Calculated properties

Heusler MgNi2In, (001) in-plane biaxial strain of +1.5% by DFT (PBE) → calculated density 7.144 g/cm3, mean nearest-neighbour distance 2.686 Å, shortest center-to-vertex distance in the In coordination polyhedron 2.686 Å, maximum distance from In to its first-shell neighbors 2.686 Å, strain along the (001) plane normal -2.306 %
GeSi11 [#156] by MACE-MPA-0 (machine-learned potential) → enthalpy of formation 0.0 eV atom⁻¹
W2CGe [P63/mmc] by DFT (PBEsol) → DOS near E_F (about ±0.2 eV) 0.488 states/eV per atom
AlB2-type YB2, under uniaxial strain of -0.75% in the [1-100] direction by optB88-vdW → calculated E_g 0.0 eV [lab value: unstrained YB2 (P6/mmm): band gap = 0 eV (metallic, no gap)]
Ba2SnO4 [Pnma], at 6 GPa by PET-OMat-S (machine-learned potential) → atomic volume 18 Å3/atom [lab value: Ba2SnO4 (I4/mmm) at ambient pressure: volume = 16.17 Å³/atom (diffraction)]
CdCl2, two-dimensional structure, under an in-plane biaxial strain of -0.8% by DFT (PBEsol) → strain energy 1.131 meV/atom, avg. in-plane σ_2D (tension > 0) -0.338 N/m
B2 RhMg by PBEsol+SOC (remark: doubtful) → DOS near E_F (about ±0.2 eV) 0.715 states/eV per atom
cubic BaF2 by DFT-LDA → arithmetic mean of the Voigt and Reuss shear moduli 26.83 GPa, E_VRH 71.74 GPa, elastic stiffness coefficient c11 108.6 GPa, elastic stiffness coefficient c12 55.71 GPa, elastic stiffness coefficient c44 27.08 GPa [lab value: shear modulus = 25.1 GPa (fluorite), Young's modulus = 65.3 GPa (single crystal, in the (111) plane, from single-crystal elastic compliances), C11 = 91.99 GPa (single crystal, 298 K), C12 = 40 GPa (CaF2 type, single crystal, 298 K), C44 = 25.4 GPa (single crystal, 300 K, adiabatic)]
SnReSe2Te2 [#6], external pressure of 1.5 GPa by rev-vdW-DF2 → DOS near E_F (about ±0.2 eV) 0.450 states/eV per atom
TaWS2Se2 [#156], (0001) in-plane biaxial strain of -3% by PBE+D3(BJ) → strain along the (0001) plane normal 0.849 %
Bi4Sb2Te9, two-dimensional structure, under an in-plane biaxial strain of +1% by PBE+D3 (remark: doubtful) → E_vac − E_CBM 4.5 eV
Cu2NiAl [Fm-3m] by SevenNet-l3i5 (machine-learned potential) (remark: without LO-TO splitting) → highest phonon wavenumber at q = 0 (without LO–TO splitting) 300 cm^-1
Zr4W3N7 [C2/m] by PET-MAD-S 1.6 (machine-learned potential) → softest optical mode frequency at q = 0 (negative if unstable) -171.7 cm^-1
ordered Ge0.5Si0.5O2 [#20] by revPBE+D3 → atomic volume 13 Å3/atom
Cu2HfVO4 [#123] by DFT (PBEsol) → lattice parameter along the a axis 4.325 Å, lattice parameter c 4.282 Å, calculated density 8.717 g/cm3, mean nearest-neighbour distance 2.141 Å, shortest center-to-vertex distance in the V coordination polyhedron 2.141 Å, maximum distance from V to its first-shell neighbors 2.163 Å
Cd2AsBr [P3m1] by SevenNet-0 (machine-learned potential) → bulk modulus B_0 14 GPa